GeHfTe4 (space group Pmn2_1), start: HSE06 by GW (G0W0 from HSE06) => calculated band gap 1.2 eV; vs experiment: GeHfTe4 (Cmc21): band gap = 0.6 eV (UV-vis-NIR absorption)
HgO9Sr3Ta2 (space group P-3m1) by DFT (r2SCAN) => formation energy per atom -2.8 eV atom⁻¹
Nb4TaTe4 (space group I4/m) by DFT (r2SCAN) => RMS Fermi velocity vF,rms 2.42 10⁵ m/s
calcium thiocyanate (space group P2_1/c) by TASK => calculated band gap 4.7 eV
SrYCuAs2 (space group R3m) by DFT (r2SCAN) => density 5.53 g/cm^3, energy above the convex hull of competing phases 27 meV atom⁻¹, cohesive energy of the solid 4.38 eV atom⁻¹, Fermi-level density of states 0.10 per eV per atom
LiSn3 (space group F-43m) by DFT (r2SCAN) => density 5.17 g/cm^3, energy above the convex hull of competing phases 52 meV atom⁻¹, cohesive energy of the solid 2.92 eV atom⁻¹, Fermi-level density of states 0.25 per eV per atom
PdSbZr (space group Pnma) by DFT (r2SCAN) => net magnetic moment μ 0.0 μB per atom
BaMgSbAs (space group P4/nmm) by DFT (r2SCAN) => calculated band gap 0.0 eV